Computed values

When LiCsI2 in P4/nmm, #129 (+3% strain along [001], no Poisson relaxation) is calculated with evGW0@r²SCAN, the calculated smallest direct gap is 6.249 eV.
We ran HSE06 on YTiHfIr2 in I-4m2 (on the lattice of YTiNbIr2) and found that its calculated band gap is 0.0 eV.
When TeSe2 in C2/m, #12 ([001] axis strained uniaxially by -1%) is calculated with r²SCAN+D4, the energy relative to the unstrained cell is 0.257 meV/atom and the uniaxial stress, positive in tension is -0.334 GPa.
When AlAgSeTe in I212121, #24 is calculated with r²SCANh, the calculated smallest direct gap is 2.133 eV.
When Nb2GaAlO8 in Cm, #8 is calculated with vdW-DF-cx+U (remark: doubtful), the electron effective mass is 1.43 electron masses.
We ran r²SCAN on Sn3Ca4As5 in Cm, #8 and found that its density is 4.920 g/cm³, its mean distance to the nearest neighbour is 2.811 Å, its lattice constant a is 9.031 Å, its lattice constant b is 8.117 Å, its lattice constant c is 8.665 Å and its β of the conventional cell is 108.8 °.
We ran GGA-PBEsol on In2GaAlSe4 in C2 (+4.5% biaxial strain in the (001) plane) and found that its energy relative to the unstrained cell is 13.81 meV/atom.
We ran r²SCAN on V2CdZnCu2O8 in C2/m, #12 and found that its calculated band gap is 1.2 eV.
We ran PET-OMAD-S (machine-learned potential) on zinc-blende aluminium nitride and found that its volume is 10 Å³ per atom. Measurements on AlN (P63mc) find a volume of 10.43 Å³/atom (diffraction).
We ran GGA-PBEsol on WV in Fd-3m, #227 ((2,2) superlattice) and found that its volume is 14 Å³ per atom.
When strontium hafnium oxide (SrHfO3) in R3c, #161 (keeping the SrTiO3 lattice) is calculated with r²SCAN, the lowest optical phonon at the zone centre (negative if imaginary) is -93.09 cm⁻¹, the mean electronic relative permittivity is 4.150, the long-wavelength refractive index (mean over directions) is 2.037 and the birefringence (extraordinary less ordinary index) is -0.033.
We ran r²SCAN on Mn2Ni3Co in P3m1, #156 and found that its formation energy is 0.1 eV per atom.
We ran LDA on Na4OI2 in I4/mmm (remark: doubtful: it includes the strain energy of another functional's geometry) and found that its formation energy is -1.5 eV per atom.
When Ti3S3Se2Te in R3, #146 (+3.6% strain along [0001], no Poisson relaxation) is calculated with rVV10 (remark: without LO-TO splitting), the highest zone-center phonon is 338 cm⁻¹.
When Sn2HfS5Se in Cm, #8 is calculated with rVV10, the shear modulus (Hill average) is 19.31 GPa, the Young's modulus (Hill average) is 48.90 GPa and the Poisson's ratio (Hill average) is 0.266.
When BiBaKI6 in P312, #149 is calculated with AK13 (remark: doubtful), the electron effective mass is 3.86 electron masses.
We ran r²SCAN on Bi2SnIn2 in C2/m, #12 (biaxial ε_∥ = -0.5%, (100) plane) (remark: without LO-TO splitting) and found that its highest zone-center phonon is 114 cm⁻¹.
When distrontium silicate (Sr2SiO4) in I4/mmm, #139 is calculated with AM05, the static dielectric constant is 17.
When PdRb2ClF2Br in Amm2, #38 is calculated with GGA-PBEsol (remark: doubtful), the hole mass (harmonic mean over directions) is 1.977 m_e.
We ran LDA on Al5Ga2P7 in Imm2, #44 (remark: doubtful: it includes the strain energy of another functional's geometry) and found that its formation energy is -0.6 eV per atom.
We ran HSE06 on CoMnZrGe in F-43m, #216 and found that its formation energy is 0.1 eV per atom.
When zinc aluminum telluride (ZnAl2Te4) in P4/nbm, #125 is calculated with r²SCAN, the density is 4.983 g/cm³, the mean distance to the nearest neighbour is 2.717 Å, the lattice constant a is 7.884 Å, the lattice constant c is 6.752 Å and the mean distance from the Zn site to its 8 nearest neighbours is 3.324 Å. When ZnAl2Te4 (defect chalcopyrite (uncertain), I-4) is measured, the density is 4.95 g/cm³.
We ran evGW0@PBEsol on GaAl3As4 in P-43m and found that its calculated band gap is 1.9 eV. In experiments on Ga0.25Al0.75As (alloy, F-43m), the band gap is 2.0 eV (300 K, indirect, Schottky barrier photoresponse).
We ran PBEsol+D3(BJ) on Cd3STe2 in Imm2, #44 and found that its volume is 30 Å³ per atom.
When PtLaSb in P3m1, #156 is calculated with BEEF-vdW, the resistivity times mean free path, ρλ (in the basal plane) is 39.45 10⁻¹⁶ Ω m² and the resistivity times mean free path, ρλ (along c) is 27.74 10⁻¹⁶ Ω m².
We ran HSE06 on AgTaO3 in R-3c and found that its volume is 12 Å³ per atom. In the lab, AgTaO3 (R3c) shows a volume of 12.10 Å³/atom (diffraction).
We ran r²SCAN on Ru2Sc3Mg in P4/mmm, #123 and found that its density of states within about 0.2 eV of the Fermi level is 0.613 states/eV per atom, its Drude plasma energy (mean over directions) is 4.729 eV, its Drude plasma energy (in the basal plane) is 4.576 eV, its Drude plasma energy (along c) is 5.023 eV, its resistivity times mean free path, ρλ (mean over directions) is 12.34 10⁻¹⁶ Ω m² and its resistivity times mean free path, ρλ (in the basal plane) is 12.83 10⁻¹⁶ Ω m².
We ran r²SCAN on GeRu2O6 in P-31m, #162 (keeping the PbRu2O6 lattice) and found that its calculated band gap is 0.0 eV.
We ran r²SCAN on SnSiS2Se2 in C2, #5 and found that its electron effective mass is 0.88 electron masses.
We ran GAM on In4N2PSb in P3m1, #156 (biaxial ε_∥ = -1%, (0001) plane) and found that its volume is 23 Å³ per atom.
We ran r²SCAN on MgNaAs in P4/nmm, #129 and found that its density is 2.971 g/cm³, its mean distance to the nearest neighbour is 2.772 Å, its lattice constant a is 4.388 Å, its lattice constant c is 7.093 Å and its mean distance from As to its 9 nearest neighbours is 2.977 Å. In the lab, it shows a = 4.422, c = 7.138 Å (diffraction).
When CsAuF6 in R-3 (-1% biaxial strain in the (10-10) plane) is calculated with r²SCAN, the lowest optical phonon at the zone centre (negative if imaginary) is 64.02 cm⁻¹, the mean electronic relative permittivity is 2.461 and the long-wavelength refractive index (mean over directions) is 1.569.